| Crystal | Symmetry | System | Functional | Volume [Å³ per atom] | observed |
|---|---|---|---|---|---|
| Sc3HfZr2Ni6 | C2/m | +2% biaxial strain parallel to (001) | r2SCAN+rVV10 | 16.0 | - |
| LiCd2AlSe4 | I-4 | at 2 GPa | SevenNet-l3i5 (machine-learned potential) | 25.3 | - |
| Rb2KAt3 | P-3m1 | - | TM | 49.9 | - |
| LaHfNi | P4/nmm | - | r2SCAN-L | 22.9 | - |
| Cu3AlS4 | I-42m | - | DFT-r2SCAN | 17.9 | - |
| Te2SeSO8 | Cm | +2% biaxial strain parallel to (010) | DFT-PBEsol | 15.8 | - |
| InGa2AlSb4 | Amm2 | - | DFT-HSE06 | 30.5 | - |
| LuCuSSe | P3m1 | - | MS1 | 20.8 | - |
| HgGaSTe | P-3m1 | - | HSE06+D3(BJ) | 24.0 | - |
| Mg3SSe2 | Immm | at 10 GPa | DFT-r2SCAN | 17.4 | - |
| Al5InAs6 | P-31m | -3% uniaxial strain along [1-100] | DFT-r2SCAN | 18.8 | - |
| In5As4Sb | Imm2 | - | GFN1-xTB (tight binding) | 29.3 | - |
| Rb2CrF5 | P4/mmm | - | DFT-r2SCAN | 18.7 | Rb2CrF5 (Pnma): volume 16.11 Å³/atom (diffraction) |
| orthorhombic lanthanum gallate | Pnma | -0.75% biaxial strain parallel to (001) | DFT-r2SCAN | 11.7 | unstrained LaGaO3 (Pnma): volume 11.74 Å³/atom (diffraction) |
| Hf3Ti2In | Cmmm | pressure: 1.5 GPa | PET-MAD-S 1.6 (machine-learned potential) | 20.0 | - |
| Mg3NiO4 | Pm-3m | uniaxial strain ε = -1.5% along [110] | DFT-HSE06 | 9.1 | - |